HfNbTi3C5 (R3m); SG4; near-Fermi-level density of states (DOS, window half-width ≈ 0.4 eV) 0.227 states/eV per atom
Fe5Pt4Pd (P2/m, No. 10), (110) facet, 4.6 Å film; DFT-HSE06; calculated band-gap energy 0.00 eV
RhNi3 (Pm-3m, No. 221), (111) facet, 4.1 Å film; vdW-DF-cx; electron work function 4.92 eV
Nb2Sn3S7Se3 (Cm, No. 8); r2SCAN+D3(BJ); avg. distance from Nb to its 6 NNs 2.523 Å
Li3Si (Immm, No. 71); DFT-r2SCAN; V/N 14.4 Å^3/atom
AgCuIn2Se4 (I-42m, No. 121), (100) facet, 14.8 Å film; HSEsol; calculated lowest direct bandgap 0.821 eV [experimental value: AgCuIn2Se4 (alloy, I-42d): band gap 1.09 eV (film, 300 K, optical transmission)]
La3NbBi5 (P63/mcm, No. 193); DFT-r2SCAN; V/N 30.0 Å^3/atom
Sr2TlSbO6 (R-3, No. 148), lead incorporated on the thallium sublattice (Pb_Tl), 1 in 4; DFT-r2SCAN; a 5.910 Å; lattice parameter c 14.06 Å; average distance from the impurity site to the 6 nearest atoms 2.239 Å; relative variation of the volume per atom 0.974 %